Computed values

Within DFT-r2SCAN, Co2FeSi in F-43m is found to have a formation energy of -0.19 eV atom⁻¹. In experiments on Co2FeSi (Fm-3m), the formation enthalpy is -154 kJ/mol (powder, 298 K, high-temperature direct synthesis calorimetry).
V5Ni2Si in Pmm2 was studied in DFT-r2SCAN, where its formation energy equals -0.31 eV atom⁻¹.